DFT results

Measurements on unstrained CeO2 (fluorite, Fm-3m) find a smallest direct gap of 3.37 eV (powder, diffuse reflectance).
Q: What does DFT-HSE06 give for ceria (cerium dioxide) (biaxial ε_∥ = -1.5%, (110) plane)?
A: The calculated smallest direct gap is 3.688 eV.

Q: What does TASK give for ordered Cs0.5K0.25Rb0.25AuSe (space group Imm2) (uniaxially strained by +1% along [100])?
A: The calculated smallest direct gap is 3.348 eV.

Q: What does GW (G₀W₀@r²SCAN) give for stannite Cu2HgSiTe4 (space group I-42m) (uniaxially strained by +0.8% along [100])?
A: The calculated smallest direct gap is 0.484 eV.

Task: estimate the BLYP result for Sr2TiO3F2 (space group P4/nmm).
Answer: calculated smallest direct gap 2.978 eV

Task: estimate the DFT-HSE06 result for MgZrN2 (space group R-3m).
Answer: calculated smallest direct gap 3.143 eV

Q: What does DD-r²SCANH give for VF5 (space group Cc) (at 0.5 GPa)?
A: The calculated smallest direct gap is 8.275 eV.

Task: estimate the mBJ result for delafossite cuprous aluminate (space group R-3m).
Answer: calculated smallest direct gap 3.248 eV

Q: What does r²SCAN+D3(BJ) give for Bi4As2Se3 (space group P-3m1)?
A: The calculated smallest direct gap is 0.527 eV.

Experimentally, CuIn0.5Ga0.5SeS (alloy, I-42d) has a band gap of 1.56 eV (nanostructure, 295 K, optical absorption).
Task: estimate the DFT-PBEsol result for ordered CuIn0.5Ga0.5SeS (space group Fmm2) (uniaxially strained by -2.25% along [010], zero transverse strain).
Answer: calculated smallest direct gap 0.146 eV

Task: estimate the HISS result for KMgCuS2 (space group P2/c) (external pressure of 4.5 GPa).
Answer: calculated smallest direct gap 3.687 eV

Q: What does DFT-HSE06 give for Cd6Zn2SSe7 (space group P3m1) (+4.5% biaxial strain in the (0001) plane)?
A: The calculated smallest direct gap is 1.530 eV, the energy relative to the unstrained cell is 29.00 meV/atom and the mean in-plane stress, positive in tension is 3.626 GPa.

Q: What does r²SCANh give for ordered AlAs0.4Sb0.6 (space group I-4m2) (biaxial ε_∥ = -1%, (001) plane)?
A: The calculated smallest direct gap is 1.578 eV.